K2HgTe2 [I4/mmm] by r²SCAN => ion-clamped dielectric constant (r²SCAN) 3.82
LiTlGe [F-43m] by r²SCAN => volume per atom 22.4 Å^3/atom
trigonal Sn2Mg4LiB6 [P-3m1] by anisotropic Eliashberg theory in r2SCAN => Tc (anisotropic Eliashberg, r2SCAN) 42.6 K
orthorhombic LiBF4 [C222_1] by r²SCAN => electronic dielectric constant 1.64, lowest optical phonon frequency at Γ 33 cm⁻¹, highest zone-centre phonon wavenumber with the longitudinal-optical (LO) correction 1178 cm⁻¹
InTlS2-III [P6_3/mmc] by r²SCAN => electronic dielectric constant 8.79, lowest optical phonon frequency at Γ 33 cm⁻¹, highest zone-centre phonon wavenumber with the longitudinal-optical (LO) correction 289 cm⁻¹, average frequency ω_avg of the polar lattice vibrations 66 cm⁻¹; vs experiment: InTlS2 (C2/c): electronic permittivity 6.55 (in the basal plane, 300 K, Wemple-DiDomenico fit to the visible and near-infrared index)
orthorhombic MgS2 [Pnnm] by r2SCAN+rVV10 => density 2.55 g/cm³, ΔE vs. competing phases 42 meV atom⁻¹, E_coh 3.75 eV per atom
monoclinic BiI2Cl [C2/m] by an optimally tuned hybrid (PBE-based, with a spin-orbit correction) => min. direct gap minus Eg (optimally tuned hybrid DFT) 0.00 eV
rhombohedral Hg7Sb2 [R-3] by r2SCAN+rVV10 => formation energy 0.05 eV per atom
trigonal Cd2CaSb2 [P-3m1] by Slack's formula on r2SCAN+rVV10's elastic constants => κ_lat at 300 K from Slack's equation 3.8 W/(m K); vs experiment: thermal conductivity 1.06 W/(m K) (295 K, less the electrons' part, measured total less a negligible Wiedemann-Franz part)
monoclinic InKO [C2/m] by r2SCAN+rVV10 => formation energy -1.29 eV per atom
rhombohedral HfRbSe2 [R-3m] by r2SCAN+rVV10 => charge-current spin polarization Pj (majority spin positive) 0.0 %
orthorhombic SnCdK2 [Cmcm], temperature: 300, doping: 20 by r²SCAN => electron conductivity effective mass m*c (n = 10²⁰ cm⁻³, T = 300 K) 0.53 mₑ, Nv*K* for electrons (n = 10²⁰ cm⁻³, T = 300 K) 1.9, peak thermoelectric power factor (PF) for electrons at 300 K with a constant relaxation time of 10 fs 5.8 μW/(cm K²), maximum n-type power factor along the best axis at 300 K (τ = 10 fs) 14.7 μW/(cm K²), thermoelectric power factor (PF) anisotropy ratio, best/worst axis, with electron doping optimized for the best axis (T = 300 K) 12.5, hole m*_cond at p = 10²⁰ cm⁻³ and 300 K 0.91 mₑ
monoclinic MgNaBO3 [C2/m] by r²SCAN => calculated smallest valence-to-conduction band separation at the same k-point 4.58 eV
ZrSeCl3 [P2/c] by r2SCAN+D4 => net magnetic moment μ 0.00 Bohr magnetons per atom
hexagonal Mg3Ca4H14 [P-62m] by r2SCAN+rVV10 => formation energy -0.52 eV per atom
Ba2As [R-3m] by r2SCAN+rVV10 => density 3.84 g/cm³, ΔE vs. competing phases 60 meV atom⁻¹, E_coh 3.59 eV per atom, density of states at the Fermi level 0.26 per eV per atom
CaNb2O4 [Pbcm] by r2SCAN, from the elastic constants => longitudinal elastic wave velocity of the polycrystalline aggregate 6.89 km/s, shear-wave speed in the polycrystal 3.69 km/s, ΘD (elastic) 506 K
trigonal Nb2In4O7 [P-3m1] by G0W0 with spin-orbit coupling => calculated Eg 1.80 eV
rhombohedral Th2K2P3F [R-3m] by GW (G₀W₀@r2SCAN) => calculated Eg 1.68 eV
rhombohedral WSi2P4 [R3m] by r2SCAN+rVV10 => formation energy -0.29 eV per atom
orthorhombic BiCaO2Cl [Cmcm] by r²SCAN => formation energy -2.21 eV per atom
cubic In3Ac [Pm-3m] by r²SCAN => volume per atom 29.5 Å^3/atom
cubic LaOF [F-43m] by G₀W₀@r2SCAN => calculated difference between the direct and fundamental G0W0 band gaps without excitonic effects 0.00 eV
Li7Hg [Fm-3m] by r²SCAN => volume per atom 18.4 Å^3/atom